{"formula": "intermetallic Mn₂CoGa", "sg": "R3̄m", "xc": "DFT-r2SCAN", "total magnetic moment per atom [μB per atom]": 0.00, "experiment": "Mn2CoGa (F-43m): net moment = 0.512 μB/atom (at 2 K, by magnetometry, on a single crystal)"}
{"formula": "intermetallic Hf₂CuAuIn₂", "sg": "P4̄m2", "xc": "DFT-r2SCAN", "total magnetic moment per atom [μB per atom]": 0.00}